Calculated properties

At the HSE06 level, InHfTe2 (R-3m, rhombohedral) (fixed HfInSe2 cell) shows a calculated bandgap of 0.00 eV. According to LDA, HgBa2Ge (Fm-3m, cubic) has a calculated bandgap of 0.00 eV. According to PBEsol0, CrRbS2 (R3m, rhombohedral) (biaxially strained by +2% in the (10-10) plane) (remark: doubtful: the step to a band edge, which was taken from another method's bands, may not hold here) has a calculated bandgap of 2.97 eV. In experiments on InYO3 (P63cm), the band gap is 3.8 eV (powder, diffuse reflectance edge). According to HSE06, InYO3 (P63cm, hexagonal) has a calculated bandgap of 3.57 eV. As measured, Al2S3 (P61) has a band gap of 4.1 eV. According to sX-LDA, Al2S3 (R-3, rhombohedral) has a calculated bandgap of 2.66 eV. According to SG4, Ga3IrCa (I4mm, tetragonal) (fixed CaIrSn3 cell) has a calculated bandgap of 0.00 eV. According to rVV10, PtBr3I (C2/m, monoclinic) has a calculated bandgap of 0.29 eV. According to rSCAN, Cu2LaSrP2 (P-3m1, trigonal) (fixed SrLaPt2P2 cell) has a calculated bandgap of 0.00 eV. According to DD-RSH-CAM+SOC, BaAs3 (P21/c) has a calculated bandgap of 1.56 eV. Experimentally, RbI (rocksalt, Fm-3m) has a band gap of 6.1 eV. At the r2SCAN+rVV10 level, RbI (P63/mmc, hexagonal) shows a calculated bandgap of 4.35 eV. According to HSE06, NiAs-type SnCu (P63/mmc) (+1.5% shear strain between [0001] and [11-20]) has a calculated bandgap of 0.00 eV. Measurements on unstrained MoO3 (Pnma) find a band gap of 2.8 eV (powder, diffuse reflectance). According to TASK, MoO3-II (biaxially strained by +3% in the (001) plane) has a calculated bandgap of 3.08 eV. According to vdW-DF-C09, LaSi3 (Pmmn, orthorhombic) has a calculated bandgap of 0.00 eV. At the HSE06 level, InCu6Cd (P-6m2, hexagonal) shows a calculated bandgap of 0.00 eV. At the HSE06 level, Cs2SICl3Br2 (Fmm2, orthorhombic) shows a calculated bandgap of 2.25 eV. As measured, ZrSi2 (Cmcm) has a band gap of 0 eV (metallic, no gap). At the HSE06 level, ZrSi2 (P21/m, monoclinic) shows a calculated bandgap of 0.00 eV. According to TM, AsGa2Al2N5 (R3m, rhombohedral) has a calculated bandgap of 0.00 eV. According to N12-SX, Zn2PAt (I-42d, tetragonal) has a calculated bandgap of 2.27 eV. At the HSE06+D3 level, NiO2 (P63mc, hexagonal) (biaxially strained by +1.5% in the (0001) plane) shows a calculated bandgap of 2.47 eV. According to RS-DDH, Zn2RbCsP2 (P-3m1, trigonal) has a calculated bandgap of 1.24 eV. Measurements on unstrained CeFeGe3 (I4mm) find a band gap of 0 eV (a metal, no gap). At the HSE06 level, CeFeGe3 (I4mm) (+2% uniaxial strain along [001], other dimensions held) shows a calculated bandgap of 0.00 eV. According to r2SCANh, HgMgGe2As4 (I-4, tetragonal) (uniaxial strain ε = -2.4% along [001]) has a calculated bandgap of 0.77 eV. According to vdW-DF2, Ru2ZrSc (I4/mmm, tetragonal) has a calculated bandgap of 0.00 eV. At the M05 level, ZnBeTe2 (P3m1, trigonal) (biaxially strained by -1.5% in the (0001) plane) shows a calculated bandgap of 3.23 eV. At the GGA-PBEsol level, LaRhAs (I41md) (-2.25% biaxial strain in the (001) plane) shows a calculated bandgap of 0.00 eV. At the LDA level, Ca2MgF6 (P-31m, trigonal) shows a calculated bandgap of 6.82 eV. At the HSE06 level, KLiO (P4/nmm) shows a calculated bandgap of 4.50 eV. At the HSE06 level, Mo5VGe2 (P-4m2, tetragonal) (fixed TiMo5Ge2 cell) shows a calculated bandgap of 0.00 eV. According to GGA-PBEsol, In5NP4 (R3m, rhombohedral) (+3% [0001] uniaxial strain, lateral dimensions fixed) has a calculated bandgap of 0.00 eV. At the AM05+SOC level, AlGa3La (I4mm, tetragonal) shows a calculated bandgap of 0.00 eV. At the SCAN level, AgCu3Al2 (P3m1) shows a calculated bandgap of 0.00 eV. At the GGA-PBEsol level, HfZr4Zn (P4/mmm) shows a calculated bandgap of 0.00 eV.